DFT results

According to PBEsol+D3(BJ), Cd3SeTe2 (P3m1) (at 3 GPa) has a volume of 29.1 Å³/atom.
At the SevenNet-0 (machine-learned potential) level, 3R-RhCuO₂ (+1.5% biaxial strain in the (0001) plane) shows an energy relative to the unstrained cell of 3.196 meV/atom and a mean in-plane stress, positive in tension of 2.700 GPa.
According to HSE06@PBE, HfSiO₄ (F4̄3m, cubic) (-2.4% biaxial strain in the (001) plane, other dimensions held) has a calculated smallest direct gap of 6.430 eV.
At the PBE+U level, CrPdAgF₆ (P3̄1c, trigonal) shows a volume of 13.9 Å³/atom.
According to DFT-PBE, Sn₂Ag₃Li₃ (Pmm2, orthorhombic) (+2% biaxial strain in the (001) plane, other dimensions held) has a density of states within about 0.2 eV of the Fermi level of 0.271 states/eV per atom, an energy relative to the unstrained cell of 5.138 meV/atom and a mean in-plane stress, positive in tension of 2.125 GPa.
According to rVV10, Zr₂NbScCl₆ (Amm2, orthorhombic) (at 1.5 GPa) has a density of states within about 0.2 eV of the Fermi level of 0.441 states/eV per atom.
According to DFT-PBEsol, Ni₂RuGe (Fm3̄m, cubic) has a density of states within about 0.2 eV of the Fermi level of 1.392 states/eV per atom and a mean Fermi velocity of 1.667 10⁵ m/s.
At the GFN1-xTB (tight binding) level, AlGa₃In₂N₆ (Cm, monoclinic) (+1.5% biaxial strain in the (001) plane) shows a volume of 14.4 Å³/atom.
According to DFT-PBE, FeCu₃Si₄ (R3, rhombohedral) has an energy of formation of 0.05 eV/atom.
According to DFT-PBEsol, BaYCuCoO5 (P4mm) (+2% uniaxial strain along [100]) has a volume of 12.1 Å³/atom.
According to Stillinger-Weber (force field), Hg₃STe₂ (P3m1, trigonal) (+0.75% uniaxial strain along [0001]) (remark: without LO-TO splitting) has a top optical phonon of 320 cm-1.
At the DFT-r2SCAN level, HfZr3Au6In6 (I-42m) shows a volume of 20.0 Å³/atom.
At the MACE-MPA-0 (machine-learned potential) level, Mg₂STe (R3m, rhombohedral) shows a volume of 28.7 Å³/atom.
At the SevenNet-l3i5+D3(BJ) (machine-learned potential) level, Ga₃In₂N₅ (R3m, rhombohedral) shows a lowest optical phonon at the zone centre (negative if imaginary) of 58.85 cm⁻¹.
At the MACE-MPA-0 (machine-learned potential) level, GaNbP (P6̄2m, hexagonal) shows a volume of 15.7 Å³/atom.
At the PET-OMAD-S (machine-learned potential) level, Sn3SeTe2 (P-3m1) shows a volume of 29.3 Å³/atom.
At the PBEsol+D3 level, low quartz (SiO₂) shows a volume of 11.7 Å³/atom. As measured, SiO2 (P3121) has a volume of 12.56 Å³/atom (298 K, diffraction).
At the r2SCAN0 level, GeSiO4 (Cmmm) (+1% uniaxial strain along [010]) shows a calculated smallest direct gap of 6.313 eV.
According to DFT-PBEsol, CoGe₂NiSi₄ (Pm, monoclinic) has a density of states within about 0.2 eV of the Fermi level of 0.390 states/eV per atom.
At the DFT-r2SCAN level, KCdNiF6 (Imma) shows a largest spin moment on one atom of 0.910 μB.
According to DFT-PBEsol, Ti (Fm-3m) has a density of states at the Fermi level of 1.647 states/eV per atom, a mean Fermi velocity of 3.616 10⁵ m/s, a shear modulus (Hill average) of 38.31 GPa, a Young's modulus (Hill average) of 103.4 GPa, an elastic constant C11 of 140.8 GPa and an elastic constant C12 of 102.0 GPa. As measured, Ti (P63/mmc) has a Young's modulus of 120 GPa (typical value). As measured, Ti (hexagonal, P63/mmc) has a shear modulus of 44 GPa.
At the PET-OMat-S (machine-learned potential) level, AuCu7In4 (P-3m1) (remark: without LO-TO splitting) shows a top optical phonon of 186 cm-1.
According to DFT-PBE, SnHgNi₂ (P6mm, hexagonal) has an energy of formation of -0.02 eV/atom.
According to SevenNet-l3i5 (machine-learned potential), Cu₂Ir₂MoW₃ (Pm, monoclinic) has a bulk modulus of 269 GPa.